DFT results

crystal & space group & case & functional & remark & result & expt. \\
\hline
Ti2Bi & I4/mmm & - & HSE & - & density of states within about 0.2 eV of the Fermi energy 0.692 states/eV per atom & - \\
HgMg₂S₅Zn₂ & R3m & - & PET-OMat-S (machine-learned potential) & - & softest optical mode frequency at q = 0 (negative if unstable) 24.72 cm^-1; average lattice thermal conductivity at 300 K 3.671 W/m-K; lattice contribution to the thermal conductivity normal to the c axis at 300 K 5.030 W/m-K; lattice thermal conductivity κL along c at 300 K 0.953 W/m-K; lattice thermal conductivity (κxx + κyy + κzz)/3 at 300 K with one isotope per element 3.789 W/m-K & - \\
Co₄Cu₃Ge₂ & P-3m1 & - & GGA-PBEsol & without LO-TO splitting & highest-frequency Γ mode without LO–TO splitting 274 cm^-1 & - \\
copper silver sulfide (AgCuS) & Cmcm & - & r2SCAN+D3(BJ) & - & theoretical lowest direct band-gap energy E_dir 0.441 eV & AgCuS (room-temperature orthorhombic (beta), Cmc21): band gap 0.9 eV (optical diffuse reflectance) \\
Au₂CaP₂Sr & Imm2 & - & GGA-PBEsol & - & isotropic aggregate VS 2.239 km s⁻¹; elastic Debye temperature θD 267.6 K & - \\
Ba₂NbO₆Zr & Fm-3m & - & r²SCAN & - & lattice parameter along the a axis 8.303 Å; calculated density 6.438 g/cm^3; average nearest-neighbor distance 2.224 Å; distance from zirconium to the closest atom in its first coordination shell 2.116 Å; longest Zr–neighbour distance in the first coordination sphere 2.116 Å & - \\
Au₂MgMnN₂Ni₄ & I4/mmm & - & HSE03 & not the ground state; doubtful & volume 12 A^3/atom & - \\
BaLaTe₂ & C2/m & - & GGA-PBEsol & - & density of states within about 0.4 eV of the Fermi energy 0.527 states/eV per atom & - \\
majindeite (Mg₂Mo₃O₈) & - & - & GGA-PBEsol & doubtful: the cells may differ in a second way, such as a distortion that only some of them made, so their differences needn't come from the stated change & softest optical mode frequency at q = 0 (negative if unstable) 62.11 cm^-1 & - \\
Al₂GaMn & I4/mmm & - & PET-OMat-S (machine-learned potential) & - & softest optical mode frequency at q = 0 (negative if unstable) 152.0 cm^-1 & - \\
CaC2N2Se2 & C2/c & - & r²SCAN & - & formation energy per atom -0.4 eV atom⁻¹ & - \\
CdCu₂GeSe₂Te₂ & Fmm2 & - & GGA-PBEsol & - & density of states within about 0.4 eV of the Fermi energy 0.148 states/eV per atom; VRH shear modulus G 22.23 GPa; VRH Young's modulus 59.25 GPa; frequency of the highest optical mode at Γ in the computed cell 238.5 cm^-1; Hill-averaged Poisson ratio 0.333; longitudinal acoustic velocity (polycrystalline average) 3.853 km s⁻¹ & - \\
CNbSnTi & P6₃mc & at the lattice parameters of TiNbGaC & HSE & - & theoretical VBM–CBM gap 0.0 eV & - \\
CaGeO₈P₂ & C2/m & - & MACE-MPA-0 (machine-learned potential) & - & volume 12 A^3/atom & CaGeO8P2 (C2/c): volume 11.48 Å³/atom (293 K, diffraction) \\
HgPb₃Te₄ & C2/m & - & GFN1-xTB (tight binding) & - & VRH shear modulus G 40.76 GPa; VRH Young's modulus 105.6 GPa; Hill-averaged Poisson ratio 0.295; longitudinal acoustic velocity (polycrystalline average) 3.867 km s⁻¹; isotropic aggregate VS 2.084 km s⁻¹; elastic Debye temperature θD 224.2 K & - \\
RuIn3 & P42/mnm & +1.2% shear strain between [001] and [110] & GGA-PBEsol & without LO-TO splitting & highest-frequency Γ mode without LO–TO splitting 249 cm^-1 & - \\